PBE gives HAlO2 (Pmn2_1) (at 10 GPa) a computed direct band gap of 6.360 eV. PBE gives In2GaSc3N6 (Cm) a computed band-gap energy of 1.65 eV. HSEsol gives Zn3SeTe2 (Cmc2_1) (+4.5% biaxial strain in the (001) plane) a computed band-gap energy of 1.51 eV. WC gives matlockite-type SrFCl (P4/nmm) a computed direct band gap of 5.778 eV. PBEsol predicts that CeFeSi (P4/nmm) has a net magnetization of 0.06 μB/atom. HSEsol gives Cu2ZnTiS4 (I-42m) a computed band-gap energy of 1.68 eV. GFN1-xTB (tight binding) predicts that InGa2As3 (Imm2) (at 1 GPa) has a volume per atom of 24.0 Å³/atom. rev-vdW-DF2 gives Pt3SSe5 (P3m1) (on the lattice of Sn3SSe5) a computed direct band gap of 0.622 eV. revPBE gives LiAuB2C2 (P-3m1) a density of states within about 0.2 eV of the Fermi energy of 0.269 states/eV per atom. PBE predicts that CdB2ZrO6 (R-3) has a conduction-band effective mass of 0.66 mₑ. PBEsol gives zinc blende Sn0.5Ge0.5 a volume per atom of 28.8 Å³/atom. SevenNet-0 (machine-learned potential) gives InScO3 (R-3c) a C44 of 52.14 GPa, a Poisson's ratio (Voigt–Reuss–Hill average) of 0.332, a speed of sound (longitudinal, polycrystalline) of 6.365 km s⁻¹, a shear sound speed (polycrystalline) of 3.192 km s⁻¹ and an elastic Debye temperature θ_D of 456.0 K. PET-OMat-S (machine-learned potential) predicts that TaW2N3 (P-6m2) has a shear modulus (VRH average) of 147.6 GPa, a VRH Young's modulus of 387.0 GPa, a C11 of 585.4 GPa, a C12 of 189.5 GPa, a C13 of 240.7 GPa and a C33 of 562.1 GPa. CHGNet 0.3.0 (machine-learned potential) gives CoNiO3 (R-3) a volume per atom of 9.4 Å³/atom. WC predicts that NaAuCl2 (P4/mmm) has a C44 of 3.72 GPa and a Poisson's ratio (Voigt–Reuss–Hill average) of 0.435. PBE predicts that CuIn2Al3O8 (Cm) (-0.8% biaxial strain in the (001) plane) has a length of lattice vector a of 16.96 angstrom, a lattice constant b of 3.243 angstrom, a lattice constant c of 5.792 angstrom, a volumetric mass density of 5.258 g/cm3, an avg. NN distance r_NN of 1.897 angstrom and a minimum distance from Al to its nearest neighbors of 1.786 angstrom. PBE+D3(BJ) gives ordered GaTe0.25Se0.25S0.5 (P3m1) an avg. NN distance r_NN of 2.442 angstrom, a length of lattice vector a of 3.767 angstrom, a lattice constant c of 15.82 angstrom and an average distance from the Ga site to its 4 nearest neighbors of 2.460 angstrom. In experiments on unstrained SnSb (alloy, R-3m), the band gap is 0 eV (metallic, no gap). PBEsol predicts that NaCl-type SnSb (-0.5% uniaxial strain along [001]) has a computed band-gap energy of 0.00 eV. LAK gives BaPtPb (P-6m2) (remark: doubtful: it includes the strain energy of another functional's geometry) an enthalpy of formation of -0.65 eV/atom. revPBE gives GaAl2PAs2 (P3m1) (at 3 GPa) a computed direct band gap of 1.726 eV. r²SCAN+rVV10 gives In3Ga2P2As3 (R3m) (-0.5% biaxial strain in the (0001) plane) a volume per atom of 24.6 Å³/atom. r2SCAN gives KLaZr2O6 (I-42m) (-1.2% biaxial strain in the (001) plane) a conduction-band effective mass of 1.41 mₑ. Experimentally, Sn (Fd-3m) has a Debye temperature of 210 K (gray, calorimetric, low-temperature limit). Experimentally, Sn (I41/amd) has a Poisson's ratio of 0.36, a longitudinal speed of sound of 3380 m/s (293 K) and a transverse speed of sound of 1.7 km/s. Experimentally, Sn (body-centred tetragonal, I41/amd) has a Knoop hardness of 7 kgf/mm². PBEsol predicts that α-Sn (Fd-3m) has a Poisson's ratio (Voigt–Reuss–Hill average) of 0.284, a Vickers hardness H_V from an empirical formula of 3.187 GPa, a speed of sound (longitudinal, polycrystalline) of 3.521 km s⁻¹, a shear sound speed (polycrystalline) of 1.934 km s⁻¹ and an elastic Debye temperature θ_D of 196.3 K. rev-vdW-DF2 gives ordered WS0.5Se0.5Te (P3m1) (at 2 GPa) a volume per atom of 21.2 Å³/atom.